Within HSE06, Pb4Sr2Te3Se3 (space group C2/m) is found to have a volume of 32.8 A^3/atom.
Within HSE06, Ga7N3SbAs3 (space group R3) is found to have a volume of 17.6 A^3/atom.
Within PET-OMat-S (machine-learned potential), CrMoAs3P (space group Cm) is found to have a volume of 15.6 A^3/atom.
In the lab, AlN (P63mc) shows a volume of 10.43 Å³/atom (diffraction). AlN (space group P4_2/mnm) was studied in PBEsol, where its volume equals 10.9 A^3/atom.
NbLiSe3 (space group R-3) was studied in PBEsol, where its volume equals 21.6 A^3/atom.
Within vdW-DF, Rb2TiBr2Cl4 (space group I4/mmm) is found to have a volume of 32.0 A^3/atom.
Within r2SCAN+D3(BJ)-ATM, In2AgAsSe2 (space group I-4m2) is found to have a volume of 27.9 A^3/atom.
Within PBEsol, MgCdS2 (space group Pna21) is found to have a volume of 23.6 A^3/atom.
Within PBEsol, MgGePAs (space group I212121) is found to have a volume of 23.2 A^3/atom.
Within Stillinger-Weber (force field), Zn8Se4TeS3 (space group R3m) is found to have a volume of 22.5 A^3/atom.
Li3K2Br5 (space group C2/m) was studied in MACE-MPA-0 (machine-learned potential), where its volume equals 28.7 A^3/atom.
Within r2SCAN+SOC, Zr2TiMoZn2 (space group Cmmm) is found to have a volume of 17.5 A^3/atom.
NiAg2Cu3Ir (space group Cm) was studied in MACE-MPA-0 (machine-learned potential), where its volume equals 13.9 A^3/atom.
In experiments on Pt2Mo (Immm), the volume is 15.06 Å³/atom (diffraction). Within PBEsol, Pt2Mo (space group Immm) is found to have a volume of 14.9 A^3/atom.
Within r2SCAN+SOC, Zr2N (space group I4_1/amd) is found to have a volume of 16.4 A^3/atom.
Ti6Ga2As (space group P-62m) was studied in PET-OMAD-S (machine-learned potential), where its volume equals 16.0 A^3/atom.
Within SevenNet-l3i5 (machine-learned potential), Fe5Sb4 (space group I4/m) (remark: doubtful: it relaxed to a cell whose proportions differ from the given one's by over 8%) is found to have a volume of 17.2 A^3/atom.
Within PBEsol, NaPSe3 (space group P-1) is found to have a volume of 25.2 A^3/atom.
Within r2SCAN+D3(BJ), GaGeTe (space group C2/m) is found to have a volume of 27.6 A^3/atom.
NbTaCr2F12 (space group I4/mmm) was studied in PBEsol, where its volume equals 15.8 A^3/atom.
Within HSE06, Cs3PSe3 (space group R3m) is found to have a volume of 39.0 A^3/atom.
Ga4AuAgLa2 (space group Amm2) was studied in r2SCAN+SOC, where its volume equals 21.1 A^3/atom.
Within EAM (force field), Fe2CoAl (space group F-43m) is found to have a volume of 12.3 A^3/atom.
Na2K3I5 (space group Immm) was studied in r2SCAN, where its volume equals 40.3 A^3/atom.